Computed values

Task: estimate the DFT-r2SCAN result for H6IrKZn in P312.
Answer: gap slope with pressure -35.4 meV/GPa, calculated gap slope with log volume 1.31 eV, calculated least direct gap slope with log volume -0.24 eV and hydrostatic bulk modulus 37.1 GPa

Task: estimate the DFT-r2SCAN result for Ca4GeN4 in P-1.
Answer: gap slope with pressure 26.3 meV/GPa, calculated gap slope with log volume -2.50 eV, calculated least direct gap slope with log volume -2.18 eV and hydrostatic bulk modulus 95.3 GPa

Task: estimate the r2SCAN+U result for CoNaO6SmW in P21 (remark: 4f levels left out; 4f moments left out).
Answer: gap slope with pressure -20.7 meV/GPa, calculated gap slope with log volume 2.96 eV, calculated least direct gap slope with log volume 2.66 eV, log moment slope with log volume 0.02 and hydrostatic bulk modulus 143 GPa

Task: estimate the DFT-r2SCAN result for AgInLa2S5 in Cmc21.
Answer: gap slope with pressure 14.9 meV/GPa, calculated gap slope with log volume -0.96 eV, calculated least direct gap slope with log volume -0.96 eV and hydrostatic bulk modulus 64.4 GPa

Task: estimate the DFT-r2SCAN result for C2NiSr in Amm2.
Answer: gap slope with pressure 1.8 meV/GPa, calculated gap slope with log volume -0.19 eV, calculated least direct gap slope with log volume 0.63 eV and hydrostatic bulk modulus 103 GPa

Q: What does r2SCAN+rVV10 give for AgGaTe3Zn in Cm?
A: The gap slope with pressure is 63.2 meV/GPa, the calculated gap slope with log volume is -3.15 eV, the calculated least direct gap slope with log volume is -3.07 eV and the hydrostatic bulk modulus is 49.8 GPa.

Q: What does DFT-r2SCAN give for CuZn2(AsO4)2 in P-1?
A: The gap slope with pressure is 8.2 meV/GPa, the calculated gap slope with log volume is -0.64 eV, the calculated least direct gap slope with log volume is -0.89 eV, the log moment slope with log volume is 0.04 and the hydrostatic bulk modulus is 78.1 GPa.

Task: estimate the r2SCAN+U result for hexagonal strontium manganese trioxide in P63/mmc.
Answer: gap slope with pressure 18.8 meV/GPa, calculated gap slope with log volume -2.62 eV, calculated least direct gap slope with log volume -2.62 eV, log moment slope with log volume 0.40 and hydrostatic bulk modulus 140 GPa
Measurements on it find a bulk modulus of 115.6 GPa (4-layer polytype, powder, synchrotron XRD in diamond anvil cell).